Computed values

TiSi (C2/c, No. 15)
functional: SevenNet-0 (machine-learned potential)
mean atomic volume: 14.8 Å³ per atom

ZrSSe (P2/m)
functional: PET-OMat-S+D3(BJ) (machine-learned potential)
mean atomic volume: 23.2 Å³ per atom

BeCd3S4 (I-42m)
functional: HSE06 hybrid DFT
mean atomic volume: 22.1 Å³ per atom

In3AlRu4La2B2 (I4mm, No. 107)
functional: PET-MAD-S 1.6 (machine-learned potential)
mean atomic volume: 18.0 Å³ per atom

WMoBa3O9 (R3c, No. 161)
functional: r2SCAN meta-GGA
mean atomic volume: 14.8 Å³ per atom

Cu2V6TiTa3 (R3m, No. 160)
functional: DFT (PBEsol)
mean atomic volume: 14.2 Å³ per atom

LiBa2CuP2 (P-6m2)
functional: HSE06 hybrid DFT
mean atomic volume: 24.4 Å³ per atom

CoSi (R-3m, No. 166)
functional: DFT (PBEsol)
mean atomic volume: 10.4 Å³ per atom

In2CuAuTe4 (C2, No. 5)
functional: PET-OMat-S (machine-learned potential)
mean atomic volume: 32.8 Å³ per atom

Zn4Cd2SnO8 (I4/mmm)
functional: HSE06 hybrid DFT
mean atomic volume: 12.0 Å³ per atom

Cu2HgSiSe2Te2 (Fmm2)
functional: PET-OMat-S (machine-learned potential)
mean atomic volume: 26.0 Å³ per atom

Sn2SrCs2Se4 (C2/m, No. 12)
functional: DFT (PBEsol)
mean atomic volume: 33.9 Å³ per atom

Nb2Cu3O8 (P-1, No. 2)
functional: HSE06 hybrid DFT
remark: not the ground state
mean atomic volume: 11.6 Å³ per atom

Zn6Mg6Ca (P6/mmm, No. 191)
functional: DFT (PBEsol)
mean atomic volume: 18.4 Å³ per atom

AlB2-type CrB2
functional: DFT (PBEsol)
mean atomic volume: 7.4 Å³ per atom
observed: volume 7.82 Å³/atom (diffraction)

La2AlSi (P21/m)
functional: DFT (PBEsol)
mean atomic volume: 26.4 Å³ per atom

Ga2TiF8 (C2/m, No. 12)
functional: HSE06 hybrid DFT
mean atomic volume: 13.7 Å³ per atom

NiRh4Ir4 (I4/mmm, No. 139)
functional: r2SCAN+rVV10
mean atomic volume: 13.5 Å³ per atom

PbSiO3 (Pm-3m)
functional: vdW-DF
mean atomic volume: 11.0 Å³ per atom
observed: PbSiO3 (P2/c): volume 14.93 Å³/atom (diffraction)

BaSbAs (P21/m, No. 11)
functional: DFT (PBEsol)
mean atomic volume: 31.3 Å³ per atom

Ru4Ba4AsP3 (I4mm, No. 107)
functional: r2SCAN meta-GGA
mean atomic volume: 27.9 Å³ per atom

RbICl (Cmcm, No. 63)
functional: r2SCAN+rVV10
mean atomic volume: 41.8 Å³ per atom

VNbY2Se8 (I-4, No. 82)
functional: DFT (PBEsol)
mean atomic volume: 24.8 Å³ per atom

SnPd4Zr4GeSi2 (Pm, No. 6)
functional: HSE06 hybrid DFT
mean atomic volume: 19.3 Å³ per atom